Calculated properties

| crystal | symmetry | system | theory | result | lab value |
|---|---|---|---|---|---|
| Ti4VGe3 | I4/mcm, #140 | uniaxial [110] strain of -1.2% | DFT (r2SCAN) | unit cell dimension a 9.868 Å; c lattice constant 5.021 Å; mass density 6.255 g cm⁻³; mean NN distance 2.574 Å; smallest first-neighbour distance of germanium 2.510 Å; maximum distance from Ge to its first-shell neighbors 2.883 Å | - |
| InAl7As7P | Cm, #8 | P = 6 GPa | DFT (r2SCAN) | unit cell dimension a 13.08 Å; unit-cell parameter b 3.938 Å; c lattice constant 13.64 Å; mass density 4.122 g cm⁻³; mean NN distance 2.390 Å; smallest first-neighbour distance of aluminum 2.332 Å | - |
| C6H6N4O2 | P-1 | +2% biaxial strain in the (100) plane | r2SCAN+D3(BJ) | unit cell dimension a 4.932 Å; unit-cell parameter b 7.166 Å; c lattice constant 10.12 Å; mass density 1.662 g cm⁻³; mean NN distance 1.151 Å; smallest first-neighbour distance of nitrogen 1.012 Å | C6H6N4O2 (P-1): a = 5.025, b = 7.098, c = 10.12 Å (single crystal, 153 K, single-crystal diffraction, on the paper's own axes) |
| PdNb2S6 | C2/m | +2.4% biaxial strain in the (010) plane | r2SCAN+D3(BJ) | unit cell dimension a 12.09 Å; unit-cell parameter b 3.258 Å; c lattice constant 10.18 Å; mass density 4.450 g cm⁻³; mean NN distance 2.411 Å; smallest first-neighbour distance of palladium 2.344 Å | - |